* V2NbN3 (No. 174), +2.25% equibiaxial strain in (0001): r2SCAN (remark: doubtful: the average over energy may be far from the value at the Fermi level itself, and can even change the other way) electronic DOS in a window of about ±0.2 eV centered on the Fermi energy 0.256 states/eV per atom
* Al4PAsSb2 (No. 82): MACE-MPA-0 (machine-learned potential) average volume per atom 25.4 Å³ per atom
* TaVS5 (No. 38), lattice parameters set to TaNbS5 values: PBEsol net magnetization 0.08 Bohr magnetons per atom
* normal spinel magnesium gallate, -3% equibiaxial strain in (001): PBEsol lowest q = 0 optical phonon frequency ν_opt (minus sign if imaginary) 123.7 1/cm, mean high-frequency relative permittivity 3.647, n_avg (long-wavelength limit, mean over directions) 1.910, birefringence (ne − no) 0.012; vs experiment: unstrained MgGa2O4 (spinel, Fd-3m): refractive index = 1.869 (single crystal, at 800 nm, ellipsometry)
* K2ZrMoO6 (No. 123): PBEsol average volume per atom 13.2 Å³ per atom
* HfTi3O8 (Immm), +2.25% biaxial strain in the (001) plane: GFN1-xTB (tight binding) hole effective mass mh* harmonically averaged over directions 0.816 m0, energy relative to the unstrained structure 10.59 meV/atom, average in-plane stress (tensile positive) 7.331 GPa
* SnWO5 (No. 107): SevenNet-l3i5 (machine-learned potential) average volume per atom 19.3 Å³ per atom
* InAl5Sb6 (P31m), +2.4% biaxial strain in the (10-10) plane, other dimensions held: PBE electron band mass 0.04 m0
* WMoS3Se (P3m1): LDA average volume per atom 17.6 Å³ per atom
* Sr4FeWO8 (Cmmm): PBE+U largest atomic spin magnetic moment 3.730 μ_B
* ScTaIr6B (No. 216): MACE-MPA-0 (machine-learned potential) average volume per atom 14.3 Å³ per atom
* tetragonal SRO (No. 140), -3% equibiaxial strain in (001): r2SCAN net magnetization 0.40 Bohr magnetons per atom; vs experiment: unstrained SrRuO3 (GdFeO3-type orthorhombic perovskite, Pnma): saturation moment per atom = 0.32 μB (approximate)
* cubic indium nitride, -4.5% equibiaxial strain in (001): WC theoretical band gap 0.00 eV; vs experiment: unstrained InN (zincblende, F-43m): band gap = 0.61 eV (direct)
* fluorite-type silica: r2SCAN average volume per atom 7.8 Å³ per atom; vs experiment: SiO2 (P3221): volume = 12.57 Å³/atom (diffraction)
* AgScF4 (P4/mmm), at 4 GPa: PBE theoretical min. direct gap 2.362 eV
* gold(I) bromide (AuBr) (No. 225): r2SCAN electronic DOS in a window of about ±0.2 eV centered on the Fermi energy 0.385 states/eV per atom, average vF 3.674 10⁵ m/s, c11 47.34 GPa, c12 60.05 GPa, c44 3.09 GPa
* zinc-blende SiGe (F-43m), +3.6% biaxial strain in the (110) plane: Tersoff (force field) energy relative to the unstrained structure 30.37 meV/atom, average in-plane stress (tensile positive) 5.994 GPa
* Ni3AgBi (No. 187): PBE density ρ 9.999 g/cm^3, mean NN distance 2.508 Å, a-axis length 4.322 Å, cell length c 5.061 Å, mean bond length between the Ag site and its 8 nearest neighbours 2.727 Å
* VAl2F9 (No. 63): PBE+U largest atomic spin magnetic moment 1.880 μ_B
* Co2NiAl (No. 139): rSCAN (remark: doubtful: it includes the strain energy of another functional's geometry) formation energy from the elements -0.22 eV atom⁻¹
* Ge2Al2O5 (P-3m1), on the lattice of Ge2Ga2O5: HSE06@PBE theoretical band gap 1.33 eV
* Ga2AsSb (Pmm2): SevenNet-0+D3(BJ) (machine-learned potential) average volume per atom 25.6 Å³ per atom
* Nb2WVO8 (No. 12), +0.8% equibiaxial strain in (100): MACE-MPA-0 (machine-learned potential) (remark: not the ground state; doubtful: it relaxed to a cell whose proportions differ from the given one's by over 8%) energy relative to the unstrained structure 0.867 meV/atom, average in-plane stress (tensile positive) 1.447 GPa
* Sc2SSeTe, sheet: LDA electron affinity χ 4.89 eV